Computed values

Formula  Symmetry  Case  experimental value  Method  Atomic volume [Å^3/atom]
Nb3AsP2  Cm  Cm ordering, 25% unlike pairs  -  DFT (PBE)  17
hcp Cd  -  -  volume = 21.59 Å³/atom (diffraction)  DFT (PBE)  23
V5B2Si  I4/mcm  -1% biaxial strain in the (001) plane  unstrained V5B2Si (I4/mcm): volume = 11.38 Å³/atom (diffraction)  DFT (r2SCAN)  11
α-GeS  -  +3% biaxial strain parallel to (100)  unstrained GeS (Pnma): volume = 20.48 Å³/atom (diffraction)  DFT (LDA)  20
ZnCdBi4Se8  C2  -  -  PET-MAD-S 1.6 (machine-learned potential)  29
VN (vanadium nitride)  P6_3/mmc  -2% biaxial strain parallel to (0001)  unstrained VN (Fm-3m): volume = 8.79 Å³/atom (diffraction)  DFT (PBEsol)  8
Ca2P (calcium phosphide)  R-3m  -1.5% biaxial strain parallel to (0001)  -  r²SCAN+D3(BJ)  33
CdAl4As4S  R3m  -  -  DFT (PBEsol)  23
PtNiGe2 (platinum nickel germanide)  P2_1/m  -  -  optB88-vdW  16
Ho-Eu-Fe-Ga compound Ho5Eu3FeGa3  P6_3mc  -  -  PBE+U  27
Pd-Cd-Ga-Bi compound PdCdGa4Bi4  C222  at 4.5 GPa  -  BLYP  27
L12 Ni3Fe  -  +1.6% biaxial strain parallel to (110)  unstrained Ni3Fe (Pm-3m): volume = 11.14 Å³/atom (diffraction)  DFT (PBEsol)  11
ordered AlP0.5Sb0.5  R3m  at 0.5 GPa  -  DFT (PBE)  25
Pb2SnO4 (lead tin oxide)  P4_2/mbc  at 4 GPa  -  DFT (PBE)  17
GaSnC2 (gallium tin carbide)  R-3m  at 7.5 GPa  -  DFT (LDA)  11
TiMoN2 (titanium molybdenum nitride)  P-6m2  -  -  TPSS  12
Sn5SiGe6  P3m1  -2% biaxial strain parallel to (11-20)  -  MS2  27
Y2ScAlN4 (yttrium scandium aluminum nitride)  R-3m  +1% biaxial strain parallel to (10-10)  -  PET-OMat-S (machine-learned potential)  12
NaNbO3  R3c  +0.8% biaxial strain in the (0001) plane  unstrained NaNbO3 (R3c): volume = 11.93 Å³/atom (84 K, diffraction)  PET-OMat-S (machine-learned potential)  13
In6AlSb7 (indium aluminum antimonide)  R3  -3.6% biaxial strain parallel to (0001)  -  PET-OMat-S (machine-learned potential)  34
IrCoGeSi  P2_1  -2% strain applied along the [001] axis  -  PET-OMat-S (machine-learned potential)  13
ordered CdS0.75Se0.25  Pm  -  -  DFT (PBE)  27
WS3  Pm-3m  -  -  GFN1-xTB (tight binding)  25
CSi3  Pmma  -  -  WC  15